Calculated properties

Al (Fm-3m)
functional: PBEsol
density of states within about 0.2 eV of the Fermi level: 0.391 states/eV per atom
mean Fermi velocity: 14.86 10⁵ m/s
shear modulus (Hill average): 34.46 GPa
Young's modulus (Hill average): 90.79 GPa
elastic constant C11: 121.7 GPa
elastic constant C12: 63.44 GPa
experimental value: shear modulus = 25.5 GPa (fcc), Young's modulus = 68.9 GPa (wire), C11 = 108.2 GPa (single crystal, 293 K, isothermal), C12 = 61 GPa (face-centred cubic, literature experiment)

ordered ScTe0.5Se0.5 (P3m1)
functional: HSE06
calculated band gap: 0.00 eV

ordered In0.5Al0.5As0.5Sb0.5 (Pmm2), -0.5% biaxial strain in the (001) plane
functional: PBEsol
volume: 29.0 Å³/atom

VW2CN2 (Cm), +3% biaxial strain in the (010) plane
functional: r2SCAN
density of states within about 0.2 eV of the Fermi level: 0.358 states/eV per atom